formula & symmetry & system & method & computed direct gap E$_{g}$,dir [eV] & measured \\
\hline
CaCNP & R3m, rhombohedral & - & PBEsol & 1.749 & - \\
hafnium zirconium oxide HfZrO$_{4}$ & P-4m2, tetragonal & -1% (001) biaxial strain & rev-vdW-DF2 & 4.465 & - \\
calcite-type SrCO$_{3}$ & R-3c, rhombohedral & - & HSE06@PBE & 6.702 & - \\
ZrTi3O8 & P2 & +1.6% uniaxial strain along [001], other dimensions held & GFN1-xTB (tight binding) & 1.868 & - \\
lanthanum yttrium aluminum oxide La$_{2}$YAlO$_{6}$ & P3m1, trigonal & - & HSE06@PBE & 4.418 & - \\
cesium cadmium lead bromide Cs$_{4}$CdPb$_{3}$Br$_{12}$ & Im-3m, cubic & - & LDA & 2.250 & - \\
Ge$_{2}$CO$_{2}$ & I-4m2, tetragonal & -2.4% (001) biaxial strain & HSE06@PBE & 2.879 & - \\
indium gallium nitride In$_{3}$GaN$_{4}$ & Pm, monoclinic & [001], [010] shear strain component = +4.5% & r2SCAN+D4 & 0.302 & - \\
TlSr$_{2}$AsI$_{2}$ & P-6m2, hexagonal & - & HSE06 & 1.091 & - \\
Na$_{3}$PS$_{4}$ & I-42m, tetragonal & - & HSE06 & 4.069 & Na3PS4 (P-421c): band gap = 4.05 eV (powder, UV-vis diffuse reflectance) \\
anatase TiO$_{2}$ & - & -1.2% (001) biaxial strain & GW (G0W0@PBEsol) & 4.063 & unstrained TiO2 (anatase, I41/amd): smallest direct gap = 3.98 eV (experiment quoted from earlier work) \\
lithium niobium bismuth oxide Li$_{2}$NbBiO$_{6}$ & R-3, rhombohedral & - & HSE06@PBE & 2.814 & - \\
lithium tin fluoride Li$_{2}$SnF$_{6}$ & P-31m, trigonal & - & PBE+D3 & 5.057 & - \\
AsGa$_{3}$N$_{4}$ & P3m1, trigonal & constrained to the InGa$_{3}$N$_{4}$ lattice & PBE0@PBE & 2.093 & - \\
scandium indium gallium oxide Sc$_{2}$InGaO$_{6}$ & R3, rhombohedral & - & PBE & 3.108 & - \\
lead zirconium hafnium oxide Pb$_{2}$ZrHfO$_{6}$ & Fm-3m, cubic & - & RPBE & 2.505 & - \\